Calculated properties

Task: estimate the B3LYP result for indium monotelluride (InTe) (I4/mcm, tetragonal).
Answer: calculated largest energy gap near the Fermi level 0.423 eV and calculated energy gap between occupied and unoccupied states 0.423 eV
Experimentally, it has a band gap of 0.4 eV (tetragonal TlSe-type, 77 K, scanning tunnelling spectroscopy).

Task: estimate the TASK result for the (010) surface of Cs2CdAsH (P21/m) (6.7 Å film).
Answer: E_vac − E_VBM 1.75 eV

Task: estimate the DFT (r2SCAN) result for NiO4V (110) (C2/c, monoclinic) (4.5 Å film).
Answer: avg. NN distance rNN 1.785 angstrom, separation of the film's two opposite outermost atomic planes 2.045 angstrom and smallest interatomic separation 1.723 angstrom

Q: What does PBEsol+DMFT give for a neutral Ni-on-La antisite (7-fold site) in La4Ni3Pb4 (R3) (33-atom cell)?
A: The maximum long-time d-shell magnetic moment in the paramagnetic phase is 0.100 μB and the largest instantaneous d-electron local moment is 1.014 μB.

Q: What does DFT (PBEsol) give for B2CCo2Gd (I4/mmm, tetragonal)?
A: The volume per atom is 10.5 Å³ per atom.

Task: estimate the r2SCAN+rVV10 result for CoF6Os (11-20) (R-3, rhombohedral) (13.0 Å film).
Answer: E_vac − E_VBM 6.56 eV

Q: What does DFT (PBEsol) give for the neutral As self-interstitial (As_i) in As2K2Pt (C2/c, monoclinic) (30-atom cell)?
A: The calculated energy gap between occupied and unoccupied states is 0.000 eV.

Q: What does hybrid DFT (HSE06) give for AsC2GeZr4 (11-20) (P-6m2, hexagonal) (6.7 Å film)?
A: The density of electronic states g(E) within roughly 0.2 eV on either side of the Fermi level is 0.443 states/eV per atom.

Q: What does DFT (r2SCAN) give for a Zr atom occupying a Sc lattice site (Zr_Sc) (6-fold site) in CoGeSc2Si (C2/m, monoclinic) (1 in 12)?
A: The ΔE_sub is 0.08 eV.

Task: estimate the PET-OMat-S (machine-learned potential) result for a neutral P vacancy (site 1 of 3) in InAlB2P4 (Pmm2) (32-atom cell, from the pure elements).
Answer: formation enthalpy 2.09 eV

Q: What does DFT (r2SCAN) give for a neutral N interstitial in La8SiSb5 (I-4) (28-atom cell)?
A: The maximum change in position of a host atom is 0.492 angstrom.

Q: What does r2SCAN+D3(BJ)-ATM give for AgGa2Rh2 (100) (P4/mbm, tetragonal) (3.5 Å film)?
A: The WF is 4.25 eV.